Simulation summary

DFT-PBEsol run on cristobalite-type aluminium orthophosphate in I-4, biaxially strained by -3% in the (001) plane finished: V/N = 15 Å³/atom [measured: unstrained AlPO4 (P3121): volume 12.86 Å³/atom (diffraction)]
DFT-r2SCAN run on ordered Sn₀.₂Si₀.₄Ge₀.₄ in Cm finished: V/N = 24 Å³/atom
DFT-PBEsol run on Y₄PAsBi₂ in P2/m finished: V/N = 26 Å³/atom
PET-MAD-S 1.6+D3(BJ) (machine-learned potential) run on ScIn₂AlN₄ in R3m, biaxially strained by -1% in the (0001) plane finished: V/N = 11 Å³/atom
r2SCAN+D3(BJ) run on Cd₂BeS₂Te in P3m1 finished: V/N = 24 Å³/atom
r2SCANh run on ordered ZnS₀.₂Se₀.₈ in R3m finished: V/N = 22 Å³/atom
SCAN+rVV10 run on SiO2 in Ibam, at 6 GPa finished: V/N = 11 Å³/atom [measured: SiO2 (P3121) at ambient pressure: volume 12.58 Å³/atom (diffraction)]
DFT-r2SCAN run on NbNi2Zn3 in P4/mmm finished: V/N = 13 Å³/atom
DFT-r2SCAN run on ZnHfN2 in R-3m finished: V/N = 11 Å³/atom
DFT-r2SCAN run on Na₂MnSnS₄ in I-4, biaxially strained by +1% in the (001) plane finished: V/N = 25 Å³/atom
r2SCAN+D3(BJ) run on chalcopyrite zinc tin nitride, biaxially strained by +1% in the (001) plane finished: V/N = 13 Å³/atom
MS-B86bl run on Mg₂Bi₂S₄IBr in Cm finished: V/N = 26 Å³/atom
DFT-HSE06 run on TiTaGe in P4/nmm finished: V/N = 16 Å³/atom
GFN1-xTB (tight binding) run on aluminium arsenide (AlAs) in P4₂/mnm, -2.4% axial strain in the [110] direction finished: V/N = 23 Å³/atom [measured: unstrained AlAs (F-43m): volume 22.67 Å³/atom (diffraction)]
EAM (force field) run on Ni₂CuAl₃ in Cmmm, under an applied pressure of 5 GPa finished: V/N = 13 Å³/atom
DFT-HSE06 run on TiCu₂Sn in P4/mmm finished: V/N = 16 Å³/atom
DFT-r2SCAN run on RuCuAl in P-3m1 finished: V/N = 13 Å³/atom
DFT-PBEsol run on tungsten monoboride (WB) in P2₁/m finished: V/N = 10 Å³/atom [measured: WB (I41/amd): volume 10.27 Å³/atom (diffraction)]
PET-OMat-S (machine-learned potential) run on PbZn₃Se₂Te₂ in Cm finished: V/N = 26 Å³/atom
DFT-PBEsol run on KRbAl₂Si₂ in P4mm finished: V/N = 25 Å³/atom
rVV10 run on HfZrS₂Se₂ in Cm, +2% axial strain in the [010] direction finished: V/N = 25 Å³/atom
DFT-HSE06 run on LuSc2Sn3O6 in C2/m finished: V/N = 15 Å³/atom
DFT-r2SCAN run on Sc₂Hf₂O₇ in C2/m finished: V/N = 14 Å³/atom
DFT-r2SCAN run on Ta₃Ti₂N₅ in P-6m2 (remark: doubtful) finished: V/N = 10 Å³/atom